Simulation summary

wurtz-stannite SnCdAg<sub>2</sub>S<sub>4</sub> by strained cells' levels (r²SCAN, without spin-orbit coupling) → electrons' deformation potential 4.1 eV
SnP<sub>2</sub>Se<sub>6</sub> (No. 146) by optB86b-vdW → magnetic moment 0.00 μB per atom
beta-gallium monoselenide (No. 194) by Boltzmann equation in r²SCAN+rVV10 → share of the lattice thermal conductivity that is tunnelling between modes at 300 K by the Boltzmann equation in r2SCAN 0.22 %, ratio of the best direction's lattice thermal conductivity to the worst's at 300 K by the Boltzmann equation in r2SCAN 14.14, lattice thermal conductivity in its worst direction at 300 K by the Boltzmann equation in r2SCAN 1.89 W/(m K), mean width of the phonons, as a share of their frequency, at 300 K by the Boltzmann equation in r2SCAN 0.70 %, mean lattice thermal conductivity at 300 K by the Boltzmann equation in r2SCAN 18.42 W/(m K); vs experiment: GaSe (P-6m2): thermal conductivity = 16.2 W/(m K) (single crystal, in the basal plane, 300 K, read from curves of Guseinov & Rasulov 1966)
cubic dititanium carbide by DFT (r2SCAN) → density 4.47 g/cm³, energy above competing phases 5 meV/atom, cohesive energy 6.41 eV/atom, states at Fermi level 0.38 per eV per atom
Al<sub>2</sub>Th (No. 191) by DFT (r2SCAN) → ratio of the second-greatest to the greatest of the three principal plasma energies 1, share of sunlight that a flat surface absorbs 39 %, transmittance of daylight through a film 200 nm thick 0.00 %, plasmonic quality −ε1/ε2 at 555 nm 0.03, reflectance at 555 nm 57 %, contrast of the reflectance between polarisations at 555 nm 10 points
TiNiF<sub>6</sub> (No. 148) by hybrid DFT (HSE06) → free path beyond which half of the heat is carried at 300 K by the Boltzmann equation in HSE06 4.6 nm, share of the heat-carrying phonons' scattering that is by four-phonon collisions at 300 K by the Boltzmann equation in HSE06 25.1 %
ScBO<sub>2</sub>Se (No. 36) by hybrid DFT (HSE06) → calculated least direct gap 2.83 eV
(110)-oriented Cu<sub>3</sub>Zr<sub>4</sub> surface (No. 139) by DFT (r2SCAN) → surface energy 1.76 J/m²
Pt<sub>3</sub>Sr<sub>3</sub>Si (No. 59) by DFT (r2SCAN) → bulk modulus 45 GPa
(111)-oriented CrB-type YGe surface (No. 63) by DFT (r2SCAN) → work function 3.74 eV
Fe<sub>3</sub>S (No. 82) by DFT (r2SCAN) → bulk modulus 138 GPa; vs experiment: bulk modulus = 156 GPa (tetragonal, Cr3P type, 300 K, isothermal, fitted with K' = 3.8, NaCl-B2 pressure scale, X-ray diffraction compression)
(11-21)-oriented In<sub>2</sub>Ag<sub>3</sub> surface (No. 164) by DFT (r2SCAN) (remark: perhaps lowered by a distortion) → surface energy 0.47 J/m²
Cd<sub>3</sub>SeS<sub>2</sub> (No. 43) by r²SCAN+rVV10 → lattice thermal conductivity in its best direction at 300 K by the Boltzmann equation in r2SCAN 4.43 W/(m K)
Th<sub>2</sub>C (No. 166) by DFT (r2SCAN) → largest atomic moment 0.04 μB, magnetisation 0.03 T, size of the spin polarisation at Fermi level 11 %
Ca4SbBr5 (C2/m) by r²SCAN+rVV10 → volume 32.5 Å³ per atom
Co<sub>3</sub>Th<sub>4</sub>Sb<sub>8</sub> (No. 115) by r²SCAN+rVV10 (remark: the magnetic order is undecided) → largest atomic moment 1.28 μB, magnetisation 0.10 T, size of the spin polarisation at Fermi level 0.00 %, lead of parallel spins over the best other order 0.0 meV per magnetic atom
ordered Mg<sub>0.5</sub>Hg<sub>0.5</sub>Se (No. 31) by r²SCANh → calculated least direct gap 1.40 eV, calculated band gap with spin-orbit coupling 1.34 eV, density 5.75 g/cm³, energy above competing phases 11 meV/atom
Zn5Se4S (R3m) by hybrid DFT (HSE06) → formation energy -0.89 eV per atom
Heusler GaMnIr<sub>2</sub> by DFT (r2SCAN) → magnetic moment 0.00 μB per atom
ordered AlSb<sub>0.5</sub>As<sub>0.5</sub> (No. 122) by HSEsol → electronic permittivity 9.28, lowest optical vibration at Γ 81 cm⁻¹, highest vibration at Γ, with the longitudinal shift 378 cm⁻¹
CuLaSb<sub>2</sub> (No. 129) by DFT (r2SCAN) → density 7.37 g/cm³, energy above competing phases -12 meV/atom, cohesive energy 4.06 eV/atom, states at Fermi level 0.37 per eV per atom
high-temperature clinoenstatite (MgSiO3) (C2/c) by strained cells' levels (r²SCAN, without spin-orbit coupling) → electrons' deformation potential 4.7 eV
SnCoSc (No. 62) by r²SCAN, for the best-conducting or the mean polarisation (remark: above a zero of ε1 at 0.35 eV that is too damped to count) → energy of the lowest plasmon for the best-conducting or the mean polarisation 15.42 eV
Ga<sub>4</sub>BaO<sub>7</sub> (No. 15) by Boltzmann equation in r²SCAN → share of the lattice thermal conductivity that is tunnelling between modes at 300 K by the Boltzmann equation in r2SCAN 8.34 %, ratio of the best direction's lattice thermal conductivity to the worst's at 300 K by the Boltzmann equation in r2SCAN 1.67, lattice thermal conductivity in its worst direction at 300 K by the Boltzmann equation in r2SCAN 3.70 W/(m K), mean width of the phonons, as a share of their frequency, at 300 K by the Boltzmann equation in r2SCAN 1.88 %, mean lattice thermal conductivity at 300 K by the Boltzmann equation in r2SCAN 4.62 W/(m K)
(101)-oriented ZnZr<sub>2</sub> surface (No. 139) by r²SCAN+rVV10 → surface energy 2.04 J/m²
Ni<sub>5</sub>Fe<sub>2</sub>Zr<sub>2</sub> (No. 12) by DFT (r2SCAN) → largest atomic moment 2.79 μB, magnetisation 0.00 T, size of the spin polarisation at Fermi level 0.00 %, lead of parallel spins over the best other order -4 meV per magnetic atom
PuNi3-type Fe<sub>3</sub>Th by DFT (r2SCAN) → formation energy 0.06 eV per atom
8H-SiC (P63mc) by GW (G₀W₀@r²SCAN) → calculated band gap 3.01 eV; vs experiment: band gap = 2.86 eV (8H, indirect, exciton gap)
AlCuSeS (No. 24) by derived from AMSET without the carriers' screening of phonons (r²SCAN's bands fitted to HSE06's, with spin-orbit coupling), and from the phonons' Boltzmann equation (r²SCAN) → peak figure of merit with holes at 600 K for the lattice scaled from 300 K 0.356
Ti<sub>2</sub>Si<sub>3</sub> (No. 69) by DFT (r2SCAN) → formation energy -0.55 eV per atom
ordered ZnGeAs<sub>0.5</sub>P<sub>1.5</sub> (No. 5) by phonons at Γ and the response to a field (r²SCAN) → static permittivity, as AMSET was given it 12.8, polar phonon's effective energy 42 meV
LiNd2OsO6 (P21/c) by DFT (r2SCAN) → density 7.96 g/cm³, energy above competing phases -38 meV/atom